[r2SCAN+D3(BJ)-ATM] Ti2ZrNbGe2Si6 (C222): formation energy = -0.51 eV/atom
[PBE+D3] CuSe (No. 59), 2D sheet, number of layers: 2: density of states within about 0.2 eV of the Fermi level = 0.424 states/eV per atom
[DFT (PBE)] Hf2Zr2NbN5 (No. 160), Ti atom occupying a Zr lattice site (Ti_Zr) (site 2 of 2), x_Ti = 25%: lattice constant a = 3.198 Å, lattice constant c = 38.85 Å, mean distance from the doped site to its 6 nearest neighbours = 2.201 Å, change in volume per atom = -2.041 %
[DFT-LDA] Cd2Hg8S8TeSe (Pm): formation energy = -0.32 eV/atom
[r2SCAN meta-GGA] CsCaH3 (No. 166), neutral Ca-site vacancy (V_Ca), (111) biaxial strain ε = -1% (indexed on the ordered crystal's axes), 45 atoms per cell, elemental reference states: formation energy = 7.70 eV
[DFT (PBEsol)] AlGa3N4 (No. 215) (remark: doubtful: it includes the strain energy of another functional's geometry): energy of mixing from GaN and AlN in the F-43m structure = 2.511 meV/atom
[vdW-DF-cx] BiAs (100) surface (No. 12), d_slab = 3.6 Å: electron affinity = 4.52 eV
[DFT (PBEsol)] Al2Ga2SiO8 (No. 12), Ge atom occupying a Ga lattice site (Ge_Ga), 1 of 4 replaced: calculated widest gap near the Fermi level = 2.332 eV, calculated gap between filled and empty levels = 0.000 eV
[HSE06 hybrid DFT] InGaSeTe, 2D sheet: calculated band gap = 1.25 eV
[PBE+D3(BJ)] ε-InSe, Si atom occupying an In lattice site (Si_In) (site 2 of 2), 1 of 16 replaced: substitution energy = 1.50 eV
[optB88-vdW] 2H-GaP (11-20) surface, d_slab = 11.5 Å: calculated smallest direct gap = 1.776 eV; vs lab value: GaP (P63mc): band gap 2.19 eV (nanostructure, film, 10 K, photoluminescence excitation)
[DFT (PBEsol)] CuAl2 (010) surface (No. 65), d_slab = 17.4 Å: surface energy = 1.25 J/m2
[DFT-LDA] MgZnSiO4 (No. 74), In atom occupying a Si lattice site (In_Si), 1 of 8 replaced (remark: doubtful): net spin moment of the cell = 0.006 μB, largest spin moment on one atom = 0.000 μB
[PET-MAD-S 1.6 (machine-learned potential)] ScNbC2 (11-20) surface (No. 166), d_slab = 6.4 Å: surface energy = 2.94 J/m2
[vdW-DF2] hexagonal La2O3 (10-11) surface (No. 164), d_slab = 8.9 Å: ionization energy = 2.38 eV
[r2SCAN+SOC] Th3Al2 (No. 127), neutral N interstitial (N_i), Th-rich case, periodic cell with 30 atoms (remark: doubtful: it includes the strain energy of another functional's geometry): formation energy = -2.63 eV
[revPBE] Ta5Sb4 (No. 87): density of states within about 0.4 eV of the Fermi level = 0.379 states/eV per atom
[SCAN] willemite-II Si3N4 (I-43d), S substituting for N, 1 in 16: calculated widest gap near the Fermi level = 3.518 eV, calculated gap between filled and empty levels = 0.000 eV; vs lab value: undoped Si3N4 (amorphous): band gap 5.0 eV (approximate value)
[DFT (PBE)] Si2CGe (No. 156), neutral Si-site vacancy (V_Si) (next to 3 C), supercell of 32 atoms (remark: doubtful): density of states within about 0.4 eV of the Fermi level = 0.146 states/eV per atom
[DFT (PBEsol)] Ti2SiGe (No. 12): volume = 14.9 Å³/atom
[AM05] PdNiGe2 (No. 11): density of states within about 0.2 eV of the Fermi level = 0.347 states/eV per atom
[HSE06 hybrid DFT] SnSb2Te4, 2D sheet, with +1% equibiaxial strain applied in the sheet plane: electron affinity = 4.31 eV
[DFT-LDA] TaPtS3Se (No. 6), 2D sheet, number of layers: 2: cleavage energy = 0.36 J/m2
[r2SCAN meta-GGA] NiB (No. 63), neutral N interstitial (N_i), B-rich case, periodic cell with 24 atoms: formation energy = 4.39 eV